compound & space group & case & functional & result & experimental value \\
\hline
La3YSi4O13(001) slab & No. 2 & - & DFT-r2SCAN & surface formation energy 0.90 J/m^2 & - \\
BeAl2SnAs4 & I-4 & - & r2SCAN+rVV10 & shear modulus G 45 GPa; elastic modulus (E) 112 GPa & - \\
Ni-Pd compound Ni5Pd4 & No. 139 & - & DFT-r2SCAN & net magnetic moment μ 0.61 μB/atom & - \\
W-Ni-Ru compound W2NiRu & No. 123 & - & DFT-r2SCAN & V/N 13.9 Å³/atom & - \\
lanthanum yttrium selenide (LaYSe3) & No. 70 & - & r2SCAN+rVV10 & shallow-donor binding energy in the hydrogenic effective-mass approximation 42.1 meV; donor Bohr radius 10.8 Å; static dielectric constant for point-charge screening 15.8 & - \\
Cs2MgIr8Al5Ge2 & No. 139 & - & r2SCAN+rVV10 & formation energy -0.68 eV/atom & - \\
Cd2TeS & P-4m2 & (100) surface & r2SCAN+rVV10 & surface formation energy 0.42 J/m^2 & - \\
potassium rhenium oxide (K2ReO3) & No. 71 & - & r2SCAN+rVV10 & density ρ 4.97 g/cm^3; formation energy with respect to competing phases 128 meV per atom; cohesive energy 4.76 eV/atom & - \\
rubidium yttrium oxide (RbYO2) & No. 166 & (10-14) facet & r2SCAN+rVV10 & ionization potential (IP) 3.83 eV & - \\
NaAsS2 & No. 148 & - & DFT-HSE06 & formation energy -0.64 eV/atom & - \\
BaCu2GeSe2S2 & No. 5 & - & DFT-r2SCAN & V/N 24.6 Å³/atom & - \\
tantalum molybdenum sulfide (Ta3MoS6) & No. 182 & (0001) facet & r2SCAN+D4 & vacuum work function 3.90 eV & - \\
ZnBeF4 & I41/amd & - & DFT-r2SCAN & net magnetic moment μ 0.00 μB/atom & - \\
GdScTeO6 & No. 150 & - & DFT-HSE06 & calculated bandgap 5.04 eV & - \\
strontium titanium ruthenium antimonide (SrTi2RuSb) & No. 129 & - & DFT-r2SCAN & net magnetic moment μ 0.00 μB/atom & - \\
strontium vanadium selenide (Sr3VSe5) & No. 62 & - & r2SCAN+D4 & formation energy -1.76 eV/atom & - \\
Sc3Hf4Co4Cu3Sn3Sb4(110) slab & No. 44 & no spin & DFT-r2SCAN & surface formation energy 1.81 J/m^2 & - \\
Gd3Si6N11 & No. 100 & - & DFT-HSE06 & calculated minimum direct band gap 4.15 eV & - \\
scandium germanide (ScGe4) & No. 63 & no spin & DFT-r2SCAN & formation energy -0.19 eV/atom & - \\
gallium vanadate (GaVO4) & No. 82 & (100) facet, on: cation & r2SCAN+U & NH3 adsorption energy at a metal or metalloid cation site -1.86 eV & - \\
radium lanthanum oxide (RaLa2O4) & No. 62 & - & DFT-r2SCAN & net magnetic moment μ 0.00 μB/atom & - \\
RhPdCu2Sn8Sb4 & No. 139 & - & DFT-r2SCAN & formation energy -0.01 eV/atom & - \\
magnesium cadmium tin telluride (Mg4Cd10SnTe16) & No. 8 & - & r2SCAN+rVV10 & shear modulus G 13 GPa; elastic modulus (E) 35 GPa & - \\
Y-Pd compound Y3Pd4 & No. 148 & (4-3-11) facet & DFT-r2SCAN & vacuum work function 3.41 eV & - \\
Hf4C3Sb2 & P-3m1 & - & r2SCAN+rVV10 & net magnetic moment μ 0.00 μB/atom & - \\
Mn4Si7 & P-4c2 & - & DFT-r2SCAN & density ρ 5.39 g/cm^3; cohesive energy 4.39 eV/atom & density 5.186 g/cm³ (tetragonal Mn4Si7 type) \\
Pd16S7 & I-43m & - & DFT-r2SCAN & V/N 15.8 Å³/atom & volume 15.48 Å³/atom (diffraction) \\
CuAlSiTe4 & No. 7 & - & r2SCAN+rVV10 & calculated bandgap 0.75 eV & - \\
gallium rhodium selenide (GaRhSe3) & No. 160 & - & r2SCAN+rVV10 & net magnetic moment μ 0.00 μB/atom & - \\
copper(I) perrhenate (CuReO4) & No. 227 & - & r2SCAN+U+rVV10 & net magnetic moment μ 0.00 μB/atom & - \\
tantalum gold carbide (Ta6Au5C4) & No. 164 & - & DFT-r2SCAN & bulk modulus B 213 GPa & - \\
calcium iron oxide (Ca4Fe14O25) & No. 150 & - & r2SCAN+U & formation energy -2.00 eV/atom & - \\